BaMgH2O2At2 [Cm]
functional: DFT-HSE06
computed band gap: 3.2 eV

Y3SbS2 [#71]
functional: DFT-r2SCAN
volume: 24 Å³/atom

Cs2NaZnF6 [#225], under 16 GPa
functional: SevenNet-l3i5 (machine-learned potential)
lowest optical phonon at the zone centre (negative if imaginary): 91.90 cm⁻¹

HfZrSnSe6 [#149], biaxially strained by -1% in the (0001) plane
functional: r²SCAN+D3(BJ)
lowest optical phonon at the zone centre (negative if imaginary): 43.37 cm⁻¹

CaZnGe [#186], under 0.5 GPa
functional: SG4
density of states within about 0.2 eV of the Fermi level: 0.103 states/eV per atom

Mg2BeZnSe4 [I-42m]
functional: mBEEF
formation energy: -1.1 eV/atom

Hf2SnGeO8 [#21]
functional: HSE06+BSE
refractive index at 589 nm with excitons: 2.053

In3GaAs4 [#25]
functional: DFT-HSE06
computed smallest direct gap: 0.513 eV
expt.: In0.75Ga0.25As (alloy, F-43m): band gap = 0.57 eV (12 K, band-to-band photoluminescence peak)

Sc3InAlN5 [Imm2]
functional: r²SCAN+SOC
volume: 11 Å³/atom

Sn3Ge3S3Te2Se [#8]
functional: PET-MAD-S 1.6 (machine-learned potential)
bulk modulus: 27 GPa

TiCd2 [P4/nmm]
functional: vdW-DF-C09
volume: 19 Å³/atom

NaSrBi [#216]
functional: RPA@r²SCAN
formation energy: -0.8 eV/atom